{"compound": "K3NaNp2S6", "space_group": "C2/m", "method": "r2SCAN+rVV10", "volume per atom [Å³/atom]": 26.1}
{"compound": "orthorhombic MnWZr", "space_group": "Imma", "method": "r2SCAN", "volume per atom [Å³/atom]": 16.9}
{"compound": "tetragonal magnesium (Mg)", "space_group": "I4/mmm", "experiment": "Mg (P63/mmc): volume = 23.79 Å³/atom (diffraction)", "method": "r2SCAN", "volume per atom [Å³/atom]": 22.5}
{"compound": "tetragonal TiMgSc2C", "space_group": "P4/mmm", "method": "r2SCAN", "volume per atom [Å³/atom]": 18.1}
{"compound": "triclinic C5H10Cl2CuN4", "space_group": "P-1", "experiment": "volume = 11.46 Å³/atom (293 K, diffraction)", "method": "r2SCAN+rVV10", "volume per atom [Å³/atom]": 10.7}
{"compound": "orthorhombic IrMg3", "space_group": "Pnma", "experiment": "IrMg3 (P63/mmc): volume = 18.43 Å³/atom (diffraction)", "method": "r2SCAN", "volume per atom [Å³/atom]": 18.9}
{"compound": "MnAu8", "space_group": "I4/mmm", "method": "r2SCAN", "volume per atom [Å³/atom]": 17.3}
{"compound": "tetragonal PdK2FrF5", "space_group": "P4/mbm", "method": "r2SCAN", "volume per atom [Å³/atom]": 18.9}
{"compound": "tetragonal IrBaN", "space_group": "P42/mmc", "method": "r2SCAN", "volume per atom [Å³/atom]": 20.7}
{"compound": "orthorhombic AlGa2PdSc3Ge2", "space_group": "Amm2", "method": "r2SCAN", "volume per atom [Å³/atom]": 17.4}
{"compound": "Rb2VI4Cl2", "space_group": "C2/m", "method": "r2SCAN+U+rVV10", "volume per atom [Å³/atom]": 35.0}
{"compound": "cubic IrTh6Cl15", "space_group": "Im-3m", "method": "r2SCAN+rVV10", "volume per atom [Å³/atom]": 32.1}
{"compound": "tetragonal CsGeIBr2", "space_group": "P4/mmm", "method": "r2SCAN+rVV10", "volume per atom [Å³/atom]": 35.6}
{"compound": "orthorhombic ZnGdRbTe3", "space_group": "Cmcm", "method": "r2SCAN+rVV10", "volume per atom [Å³/atom]": 34.2}
{"compound": "monoclinic URb5S6", "space_group": "C2/m", "method": "r2SCAN+rVV10", "volume per atom [Å³/atom]": 32.3}
{"compound": "monoclinic Pa2MnNa2Se6", "space_group": "C2/m", "method": "r2SCAN+rVV10", "volume per atom [Å³/atom]": 27.1}